SnCu2BeSeS3 in P1, at 20 GPa | hybrid DFT (HSE06) (remark: without LO-TO splitting) | highest-frequency Γ mode without LO–TO splitting: 698 cm^-1
BaHOBr in P63mc | LAK | theoretical electronic band gap: 4.99 eV
MgCu2Sr2O2S2 in I4/mmm | MS2 (remark: doubtful: it includes the strain energy of another functional's geometry) | formation energy from the elements: -1.79 eV per atom
Bi4AuAg3Ca2Ba2 in Cm | DFT (PBEsol) | mean nearest-neighbour (NN) distance of gold for a coordination number of 3: 2.853 Å | mean nearest-neighbour (NN) distance of silver for a coordination number of 3: 2.874 Å
Zn2NaRbAs2 in P-3m1 | PBEsol+D3 | formation energy from the elements: -0.39 eV per atom
In2S3 in R-3c | DFT (PBEsol) | volume: 22.0 Å3/atom [lab value: volume 21.83 Å³/atom (diffraction)]
HfNaS2 in R-3m | PET-MAD-S 1.6 (machine-learned potential) | bulk modulus B: 62 GPa
Sc2O3 (scandium(III) oxide) in C2/m | DFT (r2SCAN) | volume: 12.0 Å3/atom [lab value: Sc2O3 (Ia-3): volume 11.80 Å³/atom (diffraction)]
W3Co in Pm-3n, on the lattice of V3Co | DFT (LDA) | magnetic moment: 0.00 Bohr magnetons per atom
BaIn2Se2Te2 in Cccm | PET-MAD-S 1.6 (machine-learned potential) | bulk modulus B: 23 GPa
Ag2H6P2IBr in Pm | DFT (r2SCAN) | CBM effective mass: 0.35 m₀
MgPb2SSe2 in Imm2 | PET-MAD-S 1.6 (machine-learned potential) | minimum optical phonon frequency ω_min at the Γ point (imaginary modes negative): 26.78 cm^-1